First-principles data

- SrCN₂ (strontium carbodiimide) [R-3m], using the CaCN₂ cell parameters: PBEsol (remark: without LO-TO splitting) highest zone-center phonon 2167 cm-1
- ordered InP₀.₅As₀.₅ [P-4m2], +2.25% (001) biaxial strain: PBEsol (remark: without LO-TO splitting) highest zone-center phonon 291 cm-1
- AlSb (aluminium antimonide), -1% uniaxial deformation along [111]: PBE (remark: without LO-TO splitting) highest zone-center phonon 309 cm-1 [experiment: unstrained AlSb (F-43m): highest zone-centre phonon 319 cm⁻¹ (infrared reststrahlen reflectivity)]
- PbFCl-type SrFBr, -2% uniaxial deformation along [110]: PBE (remark: without LO-TO splitting) highest zone-center phonon 283 cm-1
- BAl₂NP₂ [P3m1]: PET-MAD-S 1.6+D3(BJ) (machine-learned potential) (remark: without LO-TO splitting) highest zone-center phonon 853 cm-1
- BeZn₂S₂Te [Imm2]: PBE (remark: without LO-TO splitting) highest zone-center phonon 504 cm-1
- InGa₂Sb₃ [I-4m2]: PET-OMAD-S+D3(BJ) (machine-learned potential) (remark: without LO-TO splitting) highest zone-center phonon 216 cm-1
- Co₂FeCd [P4/mmm]: MACE-MPA-0 (machine-learned potential) (remark: without LO-TO splitting) highest zone-center phonon 218 cm-1
- HfGe4SiN8 [R3m]: PBEsol (remark: without LO-TO splitting) highest zone-center phonon 951 cm-1
- PtGe₃SSe₃ [R3m]: SevenNet-0 (machine-learned potential) (remark: doubtful: it relaxed to a cell whose proportions differ from the given one's by over 8%; without LO-TO splitting) highest zone-center phonon 217 cm-1
- ordered Ta₀.₅Nb₀.₅N [P3m1]: PET-OMat-S (machine-learned potential) (remark: without LO-TO splitting) highest zone-center phonon 670 cm-1
- InN (indium(III) nitride): PET-OMat-S (machine-learned potential) (remark: without LO-TO splitting) highest zone-center phonon 537 cm-1 [experiment: InN (F-43m): highest zone-centre phonon 457 cm⁻¹ (film, Raman scattering)]
- Co₂Ti₂SiGe [P-6m2]: PET-OMat-S (machine-learned potential) (remark: without LO-TO splitting) highest zone-center phonon 402 cm-1
- rock-salt strontium monoselenide [Fm-3m]: rSCAN (remark: without LO-TO splitting) highest zone-center phonon 137 cm-1 [experiment: zone-centre TO phonon 141 cm⁻¹]
- LiIn2H6 [P321]: PET-OMat-S (machine-learned potential) (remark: without LO-TO splitting) highest zone-center phonon 1101 cm-1
- rock-salt barium monoselenide, +2.4% (001) biaxial strain: MACE-MPA-0 (machine-learned potential) (remark: without LO-TO splitting) highest zone-center phonon 113 cm-1 [experiment: unstrained BaSe (Fm-3m): highest zone-centre phonon 100 cm⁻¹ (infrared reflection TO mode)]